First-principles data

When F6NiZn [#148] is calculated with r2SCAN+U, the average volume per atom is 11 Å^3/atom. When CrMoSe2S2 [P-6m2] is calculated with r2SCAN+rVV10, the average volume per atom is 19 Å^3/atom. In the lab, CH4LiN3 (P21/c) shows a volume of 8.04 Å³/atom (100 K, diffraction). When CH4LiN3 [#14] is calculated with r2SCAN+rVV10, the average volume per atom is 8 Å^3/atom. When BaCu2O4 [I41/a] is calculated with DFT (r2SCAN), the average volume per atom is 13 Å^3/atom. When Ag3AsSe4 [#31] is calculated with r2SCAN+rVV10, the average volume per atom is 25 Å^3/atom. We ran DFT (r2SCAN) on Pd23Pt6Sb [I4/mmm] and found that its average volume per atom is 16 Å^3/atom. In the lab, ClHoO3Te (Pnma) shows a volume of 19.18 Å³/atom (diffraction). When ClHoO3Te [#62] is calculated with DFT (r2SCAN), the average volume per atom is 19 Å^3/atom. When Br7ThTl3 [#8] is calculated with r2SCAN+rVV10, the average volume per atom is 36 Å^3/atom. When WN2 (R-3m) is measured, the volume is 13.18 Å³/atom (diffraction). We ran DFT (r2SCAN) on WN2 [Fd-3m] and found that its average volume per atom is 26 Å^3/atom. We ran r2SCAN+rVV10 on Ba6OP3 [#36] and found that its average volume per atom is 36 Å^3/atom. When F6In2Zr [#12] is calculated with r2SCAN+rVV10, the average volume per atom is 18 Å^3/atom. We ran DFT (r2SCAN) on Cu2Mg7O9 [#2] and found that its average volume per atom is 9 Å^3/atom. When Lu2O2S [#164] is calculated with DFT (r2SCAN), the average volume per atom is 15 Å^3/atom. When BaBPO5 (P3121) is measured, the volume is 12.77 Å³/atom (diffraction). When BaBPO5 [P3121] is calculated with DFT (r2SCAN), the average volume per atom is 13 Å^3/atom. We ran DFT (r2SCAN) on HgMg2S3 [#43] and found that its average volume per atom is 24 Å^3/atom. In the lab, RbS2Yb (R-3m) shows a volume of 26.11 Å³/atom (293 K, diffraction). When RbS2Yb [#166] is calculated with r2SCAN+rVV10, the average volume per atom is 26 Å^3/atom. When Cd4Pd13Pr6 [#229] is calculated with DFT (r2SCAN), the average volume per atom is 21 Å^3/atom. When HfCu2P2 [P-3m1] is calculated with DFT (r2SCAN), the average volume per atom is 15 Å^3/atom. We ran r2SCAN+rVV10 on B2O16PtS4 [#2] and found that its average volume per atom is 12 Å^3/atom. As measured, FeNaO2 (Pna21) has a volume of 13.60 Å³/atom (diffraction). When gamma-FeNaO2 is calculated with r2SCAN+U, the average volume per atom is 14 Å^3/atom. When F6Mg2V [#136] is calculated with r2SCAN+U, the average volume per atom is 11 Å^3/atom. In the lab, F2Ra (Fm-3m) shows a volume of 21.52 Å³/atom (diffraction). We ran DFT (r2SCAN) on F2Ra [#225] and found that its average volume per atom is 22 Å^3/atom. When IrPSr [#198] is calculated with DFT (r2SCAN), the average volume per atom is 21 Å^3/atom. We ran r2SCAN+rVV10 on K3LuSb2 [#72] and found that its average volume per atom is 41 Å^3/atom. Experiment gives LuSF (R-3m) a volume of 18.72 Å³/atom (diffraction). We ran DFT (r2SCAN) on LuSF [R-3m] and found that its average volume per atom is 18 Å^3/atom. We ran DFT (r2SCAN) on Ir3O8Ru [#71] and found that its average volume per atom is 11 Å^3/atom. When Sr2Mn3Bi2O2 [I4/mmm] is calculated with DFT (r2SCAN), the average volume per atom is 21 Å^3/atom. When Ba2Cu2Se5Th [#12] is calculated with r2SCAN+rVV10, the average volume per atom is 26 Å^3/atom. When GeSe (Pnma) is measured, the volume is 22.57 Å³/atom (diffraction). We ran r2SCAN+rVV10 on GeSe [#166] and found that its average volume per atom is 24 Å^3/atom. We ran r2SCAN+rVV10 on AgCd2GaSe4 [#121] and found that its average volume per atom is 26 Å^3/atom. When Ca2MnO6Ti [#14] is calculated with r2SCAN+U, the average volume per atom is 11 Å^3/atom. We ran r2SCAN+U on F4FeZn [#65] and found that its average volume per atom is 12 Å^3/atom.